DFT results

trigonal C2Si (P3m1), -3.6% biaxial strain parallel to (0001), zero out-of-plane strain; PW91; calculated band-gap energy 0.92 eV
trigonal ordered HfS0.5Se1.5 (P3m1); rev-vdW-DF2; calculated E_g^dir 1.254 eV [expt.: HfS0.5Se1.5 (alloy, P-3m1): band gap 1.35 eV (300 K, optical absorption edge)]
tetragonal ordered Ga0.5Al0.5P (P-4m2), (100) in-plane biaxial strain of -0.8%; DFT-PBEsol (remark: without LO-TO splitting); top zone-centre optical mode 442 1/cm
orthorhombic Ba2SrTi3O9 (Amm2), uniaxial strain ε = -1.5% along [100]; DFT-PBE; calculated band-gap energy 2.38 eV
hcp zinc; DFT-PBEsol; electronic DOS in a window of about ±0.2 eV centered on the Fermi energy 0.178 states/eV per atom; ⟨v_F⟩ 14.73 10⁵ m/s; direction-averaged ω_p 9.238 eV; ħω_p,ab 8.515 eV; c-axis Drude plasma frequency 10.54 eV; ρ_0λ averaged over transport directions 9.202 10⁻¹⁶ Ω m² [expt.: plasma energy 10.01 eV, plasma energy 10 eV]
tetragonal Ni2HgSi (P4/mmm); DFT-PBE (remark: without LO-TO splitting); top zone-centre optical mode 311 1/cm
tetragonal ordered GaP0.25As0.75 (I-42m); PBE+D3(BJ); ΔH_f -0.35 eV atom⁻¹
rhombohedral RbLiTa2O6 (R32); SevenNet-l3i5 (machine-learned potential); ΔH_f -2.56 eV atom⁻¹
rhombohedral NiIr (R-3m); DFT-PBE; volume per atom 12.9 A^3/atom
In2SSe2 (P-3m1), -1% biaxial strain in the (0001) plane; hybrid DFT (HSE06); calculated E_g^dir 1.269 eV
antiperovskite Cr3GaN; DFT (LDA); volume per atom 10.5 A^3/atom
monoclinic In4GaAlP6 (Cm), uniaxial strain ε = -3% along [100]; DFT (r2SCAN); orientationally averaged effective hole mass (harmonic average) 0.238 m₀